Computed values

Sr5NiPd3Zn (space group Cmc21, orthorhombic) by r2SCAN => bulk modulus B 36 GPa
GeSi5C6 (space group P31m) by r2SCAN+rVV10 => bulk modulus B 224 GPa
calcite-type ScBO3 by r2SCAN => bulk modulus B 176 GPa [experimental value: bulk modulus = 166 GPa (synchrotron powder XRD in a diamond anvil cell at room temperature)]
MoIrB (space group P63mc, hexagonal) by r2SCAN => bulk modulus B 307 GPa
Bi4Ge3O12 (space group I-43d, cubic) by r2SCAN+rVV10 => bulk modulus B 64 GPa
Hf7RuO16 (space group P1, triclinic) by r2SCAN => bulk modulus B 165 GPa
V12WN3 (space group R-3, rhombohedral) by r2SCAN => bulk modulus B 233 GPa
OsSi2P4 (space group P1, triclinic) by r2SCAN => bulk modulus B 153 GPa
Mg3Ni4MnO8 (space group I4/mmm, tetragonal) by r2SCAN+U => bulk modulus B 187 GPa
Co2V2O7 (space group P-1, triclinic) by r2SCAN => bulk modulus B 85 GPa
ordered ScTe0.5Se0.5 (space group Fd-3m, cubic) by r2SCAN => bulk modulus B 76 GPa
DyOF (space group P4/nmm) by r2SCAN => bulk modulus B 143 GPa
Li3YPt2In2 (space group R3m, rhombohedral) by r2SCAN => bulk modulus B 79 GPa
Co5Pt4 (space group I4/mmm, tetragonal) by r2SCAN => bulk modulus B 227 GPa
Ta2ReGe (space group P4/nmm, tetragonal) by r2SCAN => bulk modulus B 220 GPa
SnSi9 (space group Cc) by r2SCAN => bulk modulus B 89 GPa
KNaGaAlF6 (space group R3m) by r2SCAN => bulk modulus B 45 GPa
Mg3Cu2 (space group P4132, cubic) by r2SCAN => bulk modulus B 68 GPa
Co6Pt18BP3 (space group P4/mmm, tetragonal) by r2SCAN => bulk modulus B 231 GPa
YCuSb (space group P-6m2, hexagonal) by r2SCAN => bulk modulus B 81 GPa
ScTiTaOs4Al (space group P4/mmm, tetragonal) by r2SCAN => bulk modulus B 253 GPa
Sc14Sn4B18N3 (space group P-3m1, trigonal) by PBEsol => bulk modulus B 151 GPa
Li2SnI4 (space group R-3m, rhombohedral) by r2SCAN+rVV10 => bulk modulus B 13 GPa
ScRhZrRuTe2 (space group P21/m, monoclinic) by r2SCAN => bulk modulus B 132 GPa